Task: estimate the r2SCAN0 result for L12 Zr3Al.
Answer: mean atomic volume 21 Å³/atom
In experiments on it, the volume is 21.18 Å³/atom (diffraction).

Q: What does optB86b-vdW give for ceria (CeO2) in Fm-3m?
A: The mean atomic volume is 13 Å³/atom.
Experimentally, it has a volume of 13.20 Å³/atom (diffraction).

Task: estimate the vdW-DF-cx result for spinel zinc thiochromite in Fd-3m.
Answer: mean atomic volume 17 Å³/atom
In the lab, it shows a volume of 17.72 Å³/atom (diffraction).

Task: estimate the PBE+D3 result for EuRu4Sb12 in Im-3.
Answer: mean atomic volume 24 Å³/atom

Q: What does PBE0 give for niobium iron antimonide half-Heusler?
A: The mean atomic volume is 17 Å³/atom.

Task: estimate the revPBE result for monoclinic phosphorus pentaselenide (P2Se5) in P2_1/c (remark: it relaxed far from the starting structure).
Answer: mean atomic volume 62 Å³/atom
Measurements on it find a volume of 26.97 Å³/atom (295 K, diffraction).

Q: What does BLYP give for delafossite palladium cobaltate in R-3m?
A: The mean atomic volume is 11 Å³/atom.

Task: estimate the optB88-vdW result for anosovite-type tantalum(V) nitride.
Answer: mean atomic volume 13 Å³/atom
Measurements on it find a volume of 12.73 Å³/atom (diffraction).

Q: What does r2SCAN+D4 give for L12 LuPt3?
A: The mean atomic volume is 16 Å³/atom.
When LuPt3 (Pm-3m) is measured, the volume is 16.33 Å³/atom (diffraction).

Q: What does revPBE give for RuIn3 in P42/mnm?
A: The mean atomic volume is 24 Å³/atom.

Q: What does revTPSS give for hexagonal AlTi4N3 in P6_3/mmc?
A: The mean atomic volume is 11 Å³/atom.
In experiments on AlTi4N3 (P63/mmc), the volume is 11.33 Å³/atom (diffraction).

Task: estimate the RPBE result for tetragonal lead(II) oxide (PbO) in P4/nmm (remark: it relaxed far from the starting structure).
Answer: mean atomic volume 33 Å³/atom
When it is measured, the volume is 19.64 Å³/atom (2 K, diffraction).